First-principles data

compound  space group  theory  mean atomic volume [Å3/atom]  measured
Sr(NO3)2  #205  SCAN  12.8  volume 13.23 Å³/atom (diffraction)